DFT results

## defect chalcopyrite cadmium aluminum selenide in I-4
HSE06@PBE results
calculated maximum gap around the Fermi energy: 2.966 eV
calculated highest occupied to lowest unoccupied eigenvalue gap: 2.966 eV
experiment: band gap 2.95 eV (single crystal, 295 K, transmittance and reflectance)

## GeSi5 in P-6m2, neutral Si-on-Ge antisite, 48-atom cell, Si-rich
HSE06 results
E<sub>f</sub>: 0.1 eV

## Zr<sub>2</sub>Y<sub>2</sub>N<sub>3</sub> in C2/m, (001) surface, t<sub>film</sub> = 5.5 Å
GAM results
E<sub>vac</sub> − E<sub>F</sub>: 3.5 eV

## BaScAuSe3 in P21/m
PBEsol results
E<sub>f</sub>: -1.4 eV per atom